Simulation summary

crystal; symmetry; case; method; remark; mean atomic volume [A^3/atom]; measured
Ta4Mo2RuCo; #166; -1% biaxial strain in the (0001) plane; MACE-MPA-0 (machine-learned potential); -; 16; -
PbCdH4; #123; -; AM05; -; 12; -
SnAsBr; #156; -; LDA; -; 26; -
zinc-blende GaBi; F-43m; -; revPBE+D3(BJ); -; 32; -
PbVH8; #38; -; PBEsol; not the ground state; 8; -
Pb2HfSnO6; Pmm2; -; PBEsol; -; 14; -
SiC; R3m; at 6 GPa; PET-MAD-S 1.6 (machine-learned potential); -; 10; SiC (P3m1) at ambient pressure: volume = 10.34 Å³/atom (diffraction)
YLiOS; #156; -; PBE; -; 18; -
HfTaVN3; P3m1; -; PBEsol; -; 10; -
ordered Sn0.5Si0.5C; #25; -; rev-vdW-DF2; -; 15; -
CrFeO3; #161; -; PBEsol+U; -; 10; -
CoNiSi4; #166; +0.5% biaxial strain in the (10-10) plane; SevenNet-l3i5 (machine-learned potential); -; 13; -